First-principles data

Calculations on Mg2Sc2Y (I4/mmm, No. 139) with DFT (PBEsol) yield a net magnetization of 0.0 μB per atom.

Calculations on FeIn8P7F48 (P1, No. 1) with HSE06 hybrid DFT yield a computed band-gap energy of 3.1 eV.

With G0W0 with spin-orbit coupling, we obtain for Cd2Hg2MgTe5 (I-4m2, No. 119) a computed band-gap energy of 0.9 eV.

Calculations on Ag2BeSiSe4 (I-4) with r2SCAN+rVV10 yield an elongation of the equilibrium crystal shape of 1.11, an equilibrium crystal shape (ECS) flatness of 1, a percentage of total facet area from the dominant form in the equilibrium morphology of 61 %, a ⟨γ⟩_Wulff of 0.53 J m⁻², a formation energy E_f of 5 nm NPs of -0.372 eV atom⁻¹ and an equilibrium morphology sphericity of 0.93.

Calculations on CuYTeS (P2_1/c, No. 14) with DD-r2SCANH with spin-orbit coupling yield a computed band-gap energy of 1.0 eV.

Calculations on SnZnAg2Te2S2 (Fmm2, No. 42) with r2SCAN+rVV10 yield an atomic volume of 27 A^3/atom.

With r2SCAN meta-GGA, we obtain for Cu2GeTeS2 (Cc, No. 9) (elements: metals) a lowest antisite pair formation energy of 1.17 eV.

With r2SCAN meta-GGA, we obtain for GaCoDy (Pnma, No. 62) an atomic volume of 18 A^3/atom.

With BEEF-vdW, on RPBE's structures, we obtain for the Al5CoFe4 (105) surface (P4/mmm, No. 123) an adsorption energy ΔE_H calculated with the BEEF-vdW functional of -0.56 eV, an adsorption energy ΔE_S calculated with the BEEF-vdW functional of -2.34 eV and a difference in adsorption energies ΔE_ads(H) − ΔE_ads(S) at the BEEF-vdW level of 1.78 eV.

Calculations on the (101) surface of MoBe12 (I4/mmm) with r2SCAN meta-GGA (remark: on the first side of (101), next to Be and Mo) yield a r2SCAN dissociative adsorption energy of H2 (adjacent fragments) of -1.17 eV.

With r2SCAN meta-GGA, we obtain for Cu2MgLa (P6_3/mmc, No. 194) a bulk modulus of 59 GPa.

With r2SCAN meta-GGA, we obtain for Cd3Ag (P-6m2, No. 187) an atomic volume of 20 A^3/atom.

With r2SCAN meta-GGA, we obtain for RuMgLaSrO6 (Pc, No. 7) a net magnetization of 0.0 μB per atom.

With r2SCAN meta-GGA, we obtain for BaHg (Pm-3m) a net magnetization of 0.0 μB per atom.

Calculations on Fe15O16 (P1) with HSE06 hybrid DFT yield an atomic volume of 10 A^3/atom.

Calculations on the (0001) surface of Er2Zr3Sn4 (P63/mcm) with r2SCAN meta-GGA yield an electron work function of 3.5 eV.

With the study of adsorption in BEEF-vdW (on RPBE's structures), we obtain for the Ta3Hf2Ge4 (100) surface (P2_1/c, No. 14) a standard deviation of the hydrogen adsorption energy over the BEEF-vdW ensemble of 0.13 eV.

With r2SCAN meta-GGA, we obtain for LiSr2Si3 (Fddd) a mass density of 3.07 g/cc, a decomposition energy (negative if stable) of -17 meV atom⁻¹, a cohesive energy Ec of 3.71 eV atom⁻¹ and a density of states at the Fermi level of 0.08 per eV per atom.

Calculations on RuSn3Cd4Cu8Te8Se8 (Imm2, No. 44) with r2SCAN+rVV10 yield a ΔHf of -0.3 eV atom⁻¹.

With the study of adsorption in HSE06 (starting from r2SCAN+rVV10's structures), we obtain for the SiTeS (100) surface (P2_1/c, No. 14) an energy of adsorption of CO from the Heyd–Scuseria–Ernzerhof (HSE06) functional of 0.01 eV.

Calculations on the (10-12) surface of HfTiB4 (P6/mmm) with r2SCAN meta-GGA yield an energy of hydrogen adsorption with the regularized-restored SCAN (r²SCAN) functional of -1.00 eV, an energy of nitrogen adsorption with the regularized-restored SCAN (r²SCAN) functional of -1.87 eV and a difference in adsorption energies (H minus N) at the r²SCAN level of 0.87 eV.

With vdW-DF3-opt2, we obtain for Sc2NCl2 (P-3m1, No. 164) an energy cost of exfoliation per unit area (ΔE_exf) of 17.04 meV Å⁻².

With the study of a defect (r2SCAN, against HSE06's band edges), we obtain for interstitial F in kyanite (Al2SiO5) (P-1) a mid-gap defect formation energy in the most favourable chemical-potential limit of 3.59 eV and a midgap interstitial formation energy E_form relative to the elemental phase of 0.44 eV.

With r2SCAN meta-GGA, we obtain for Be in an interstitial position (Be_i) in ZnPt8Pd2 (C2/m, No. 12) a single-atom beryllium binding energy in the host of 0.20 eV, a volume occupied by a single inserted Be atom of 10.1 Å3 and a net cell magnetic moment change ΔM for one added Be atom of 0.00 Bohr magnetons.

With HSE06 hybrid DFT, we obtain for AlInCu2Se3S (P1, No. 1) a computed band-gap energy of 1.6 eV.

With r2SCAN meta-GGA, we obtain for GdZnIn (P63/mmc) a shear modulus of 48 GPa and a modulus of elasticity of 117 GPa.

Calculations on V5CaO7 (P2_1, No. 4) with r2SCAN+U yield a bulk modulus of 181 GPa.

With r2SCAN meta-GGA, we obtain for the (116) surface of AgCuCdSiS4 (I-4) an E_surf of 0.5 J m⁻².

With r2SCAN meta-GGA, we obtain for Ni2MgP (Pnma, No. 62) a bulk modulus of 149 GPa.

Calculations on ZnCuAgSiTe4 (I-4, No. 82) with r2SCAN+rVV10 yield a mass density of 5.80 g/cc, a decomposition energy (negative if stable) of 28 meV atom⁻¹ and a cohesive energy Ec of 3.16 eV atom⁻¹.

Calculations on MgCaSi (Pnma, No. 62) with r2SCAN meta-GGA yield an atomic volume of 23 A^3/atom. Measurements on it find a volume of 22.68 Å³/atom (100 K, diffraction).

With r2SCAN meta-GGA, we obtain for the CoSc3 (010) surface (Cmcm, No. 63) (no spin) an electron work function of 3.4 eV.